PBE0@PBE gives SnCaHf2O6 (space group Amm2) a computed smallest direct gap of 5.145 eV. DFT-r2SCAN gives PdAu2Sn (space group P3m1) (at a pressure of 8 GPa) a lattice constant a of 3.077 Å, a lattice constant c of 8.567 Å, a density of 14.63 g/cm³, a mean distance to the nearest neighbour of 2.738 Å and a mean distance from the Sn site to its 12 nearest neighbours of 2.919 Å. AM05 gives HgSnMgO3 (space group Pmm2) (at 12 GPa) (remark: doubtful) a volume of 12.4 Å³ per atom. PBE+D3(BJ) gives W3ReS4Se4 (space group P3m1) an energy of formation of -0.61 eV per atom. DFT-PBEsol gives Cu (space group Fm-3m) (at a pressure of 12 GPa) a volume of 10.7 Å³ per atom. Measurements on Cu (Fm-3m) at ambient pressure find a volume of 11.81 Å³/atom (diffraction). PBE+D3(BJ) predicts that FeTaP2I2 (space group P-6m2) (+1.6% biaxial strain parallel to (0001), zero out-of-plane strain) has a mean distance to the nearest neighbour of 2.538 Å, a shortest distance from Fe to its first shell of neighbours of 2.298 Å and a longest distance from Fe to its first shell of neighbours of 2.298 Å. WC predicts that cotunnite (PbCl2) (space group Pnma) (+3.6% biaxial strain in the (010) plane) (remark: doubtful: the k-points may have missed a band edge, or a crossing of bands) has a computed smallest direct gap of 3.862 eV. Experimentally, unstrained PbCl2 (orthorhombic, Pnma) has a band gap of 4.88 eV (298 K). DFT-PBE predicts that MgCdZn2O4 (space group P3m1) ((0001)-plane biaxial strain: -0.5%) has a mean electron mass of 0.15 electron masses. PET-OMat-S (machine-learned potential) gives cubic Li3Bi (space group Fm-3m) a volume of 19.0 Å³ per atom. DFT-PBE gives V6GeSi (space group Pm-3) (uniaxially strained by +1.2% along [001]) a computed band gap of 0.00 eV. DFT (LDA) gives In2Ga2AlN5 (space group R3m) (uniaxially strained by +2% along [11-20]) (remark: doubtful) a hole mass (harmonic mean over directions) of 0.631 m_e. EAM (force field) predicts that L12 Ni3Pt has a lowest optical phonon at the zone centre (negative if imaginary) of 153.7 cm⁻¹.